Q: What does DFT (PBEsol) give for hexagonal ReB2 (space group P63/mmc) (+0.5% uniaxial strain along [0001])?
A: The D(E) averaged from about 0.2 eV below to about 0.2 eV above EF is 0.215 states/eV per atom, the Drude ħω_p (rms average over x, y and z) is 6.132 eV, the unscreened plasma energy in the basal plane is 4.561 eV, the intraband plasma frequency ωp (E ∥ c) is 8.437 eV, the ρ × λ (directional average) is 10.78 10⁻¹⁶ Ω m² and the bulk resistivity × MFP, basal plane is 17.12 10⁻¹⁶ Ω m².

Task: estimate the DFT-LDA result for TiNi2Sn (space group Fm-3m).
Answer: D(E) averaged from about 0.2 eV below to about 0.2 eV above EF 0.625 states/eV per atom and Fermi-surface average of vF 3.206 10⁵ m/s

Q: What does LDA (VWN) give for NiB (space group Cmcm) (at 9 GPa)?
A: The D(E) averaged from about 0.2 eV below to about 0.2 eV above EF is 0.270 states/eV per atom and the Fermi-surface average of vF is 4.941 10⁵ m/s.

Task: estimate the WC result for HfTiCN (space group P3m1).
Answer: D(E) averaged from about 0.2 eV below to about 0.2 eV above EF 0.395 states/eV per atom and Fermi-surface average of vF 4.093 10⁵ m/s

Task: estimate the DFT (PBEsol) result for SrCd₂Sb₂ (space group P3̄m1) (remark: doubtful).
Answer: D(E) averaged from about 0.2 eV below to about 0.2 eV above EF 0.023 states/eV per atom

Q: What does DFT (PBEsol) give for hcp Sc (space group P63/mmc) (at 1.5 GPa)?
A: The D(E) averaged from about 0.2 eV below to about 0.2 eV above EF is 1.892 states/eV per atom, the Fermi-surface average of vF is 2.410 10⁵ m/s, the Drude ħω_p (rms average over x, y and z) is 4.043 eV, the unscreened plasma energy in the basal plane is 3.290 eV, the intraband plasma frequency ωp (E ∥ c) is 5.233 eV and the ρ × λ (directional average) is 8.498 10⁻¹⁶ Ω m².

Task: estimate the DFT (PBEsol) result for cubic ReO3 (space group Pm-3m) (at 5 GPa) (remark: doubtful).
Answer: D(E) averaged from about 0.2 eV below to about 0.2 eV above EF 0.212 states/eV per atom

Task: estimate the DFT (PBEsol) result for VAs (space group P63/mmc) (on the lattice of VP).
Answer: D(E) averaged from about 0.2 eV below to about 0.2 eV above EF 0.541 states/eV per atom and Fermi-surface average of vF 2.650 10⁵ m/s

Task: estimate the vdW-DF-cx result for CuAl₃ (space group I4/mmm).
Answer: D(E) averaged from about 0.2 eV below to about 0.2 eV above EF 0.335 states/eV per atom and Fermi-surface average of vF 12.79 10⁵ m/s

Q: What does DFT (PBEsol) give for NiAs-type SnCu (under 4 GPa)?
A: The D(E) averaged from about 0.2 eV below to about 0.2 eV above EF is 0.297 states/eV per atom, the Fermi-surface average of vF is 11.49 10⁵ m/s, the Drude ħω_p (rms average over x, y and z) is 8.340 eV, the unscreened plasma energy in the basal plane is 8.678 eV, the intraband plasma frequency ωp (E ∥ c) is 7.618 eV and the ρ × λ (directional average) is 8.830 10⁻¹⁶ Ω m².

Q: What does revPBE give for L12 Pt3Sn (space group Pm-3m) (at 4 GPa)?
A: The D(E) averaged from about 0.2 eV below to about 0.2 eV above EF is 0.287 states/eV per atom and the Fermi-surface average of vF is 3.183 10⁵ m/s.

Task: estimate the WC result for Ga₂Cu (space group P3̄m1) (using the Al₂Cu cell parameters).
Answer: D(E) averaged from about 0.2 eV below to about 0.2 eV above EF 0.282 states/eV per atom and Fermi-surface average of vF 10.53 10⁵ m/s

Q: What does DFT (PBEsol) give for NbRh (space group P4/mmm)?
A: The D(E) averaged from about 0.2 eV below to about 0.2 eV above EF is 0.806 states/eV per atom, the Fermi-surface average of vF is 6.207 10⁵ m/s, the GH is 90.20 GPa, the Young's modulus (Voigt–Reuss–Hill average) is 241.0 GPa, the elastic stiffness coefficient c11 is 399.0 GPa and the elastic stiffness coefficient c12 is 135.3 GPa.

Task: estimate the DFT (PBEsol) result for AlB2-type VB2 (space group P6/mmm) (+1.5% uniaxial strain along [11-20]).
Answer: D(E) averaged from about 0.2 eV below to about 0.2 eV above EF 0.393 states/eV per atom, Fermi-surface average of vF 5.012 10⁵ m/s, Drude ħω_p (rms average over x, y and z) 6.141 eV, ρ × λ (directional average) 7.122 10⁻¹⁶ Ω m², ΔE vs. the undeformed cell 3.429 meV atom⁻¹ and uniaxial stress (tension positive) 9.525 GPa

Q: What does DFT (PBEsol) give for Li₃Au (space group Fm3̄m)?
A: The D(E) averaged from about 0.2 eV below to about 0.2 eV above EF is 0.328 states/eV per atom, the Fermi-surface average of vF is 7.251 10⁵ m/s and the Drude ħω_p (rms average over x, y and z) is 5.905 eV.

Q: What does DFT (PBEsol) give for B2 CoAl (space group Pm-3m)?
A: The D(E) averaged from about 0.2 eV below to about 0.2 eV above EF is 0.402 states/eV per atom, the Drude ħω_p (rms average over x, y and z) is 4.015 eV and the ρ × λ (directional average) is 17.12 10⁻¹⁶ Ω m².

Q: What does DFT (PBEsol) give for body-centered cubic molybdenum (applied [001]–[110] shear of +1.5%)?
A: The D(E) averaged from about 0.2 eV below to about 0.2 eV above EF is 0.620 states/eV per atom, the Fermi-surface average of vF is 7.981 10⁵ m/s, the Drude ħω_p (rms average over x, y and z) is 8.822 eV, the ρ × λ (directional average) is 5.882 10⁻¹⁶ Ω m² and the shearing stress is 1.772 GPa.
Experiment gives Mo (Im-3m) a product of resistivity and mean free path of 7.7 10⁻¹⁶ Ω m² (film, 295 K, by Fuchs' model, Fuchs-Sondheimer fit of resistivity against thickness). Experiment gives unstrained Mo (Im-3m) a plasma energy of 7.5 eV.

Q: What does DFT (PBEsol) give for RuCuTi2 (space group P4/mmm)?
A: The D(E) averaged from about 0.2 eV below to about 0.2 eV above EF is 0.941 states/eV per atom, the Fermi-surface average of vF is 2.729 10⁵ m/s, the GH is 67.76 GPa, the Young's modulus (Voigt–Reuss–Hill average) is 180.9 GPa, the elastic stiffness coefficient c11 is 285.7 GPa and the elastic stiffness coefficient c12 is 147.5 GPa.

Task: estimate the DFT (PBEsol) result for AgAl₃ (space group R3̄m).
Answer: D(E) averaged from about 0.2 eV below to about 0.2 eV above EF 0.336 states/eV per atom, Fermi-surface average of vF 10.98 10⁵ m/s, GH 34.23 GPa, Young's modulus (Voigt–Reuss–Hill average) 91.50 GPa, elastic stiffness coefficient c11 132.7 GPa and elastic stiffness coefficient c12 63.57 GPa

Task: estimate the DFT (PBE) result for B2 RuAl (space group Pm-3m).
Answer: D(E) averaged from about 0.2 eV below to about 0.2 eV above EF 0.791 states/eV per atom, Fermi-surface average of vF 5.567 10⁵ m/s, Drude ħω_p (rms average over x, y and z) 7.832 eV and ρ × λ (directional average) 5.574 10⁻¹⁶ Ω m²

Q: What does DFT (PBEsol) give for HfTa3Al2C2 (space group P3m1) (on the lattice of HfZr3Al2C2)?
A: The D(E) averaged from about 0.2 eV below to about 0.2 eV above EF is 0.418 states/eV per atom.

Q: What does DFT (PBEsol) give for Ba3Al2Si2 (space group Immm)?
A: The D(E) averaged from about 0.2 eV below to about 0.2 eV above EF is 0.565 states/eV per atom.

Q: What does PW91 give for AlNbC₂ (space group R3̄m)?
A: The D(E) averaged from about 0.2 eV below to about 0.2 eV above EF is 0.181 states/eV per atom and the Fermi-surface average of vF is 6.767 10⁵ m/s.

Task: estimate the r2SCAN meta-GGA result for CuIr (space group P3̄m1) (using the RuIr cell parameters).
Answer: D(E) averaged from about 0.2 eV below to about 0.2 eV above EF 0.855 states/eV per atom, Fermi-surface average of vF 4.161 10⁵ m/s, Drude ħω_p (rms average over x, y and z) 6.162 eV, unscreened plasma energy in the basal plane 6.312 eV, intraband plasma frequency ωp (E ∥ c) 5.851 eV and ρ × λ (directional average) 7.273 10⁻¹⁶ Ω m²